Q: What does SOGGA give for AlC2Nb2Ti (No. 194)?
A: The cell volume per atom is 13 Å³ per atom.

Task: estimate the HSE12s result for CaCrF6 (No. 148) (remark: doubtful: it relaxed to a cell whose proportions differ from the given one's by over 8%).
Answer: cell volume per atom 16 Å³ per atom
Experiment gives CaCrF6 (R-3) a volume of 14.54 Å³/atom (diffraction).

Q: What does DFT (LDA) give for InSSe (No. 12)?
A: The cell volume per atom is 22 Å³ per atom.

Q: What does PET-OMAD-S (machine-learned potential) give for Ru2PtPdNi4 (Pmm2) (-1% biaxial strain in the (010) plane)?
A: The cell volume per atom is 12 Å³ per atom.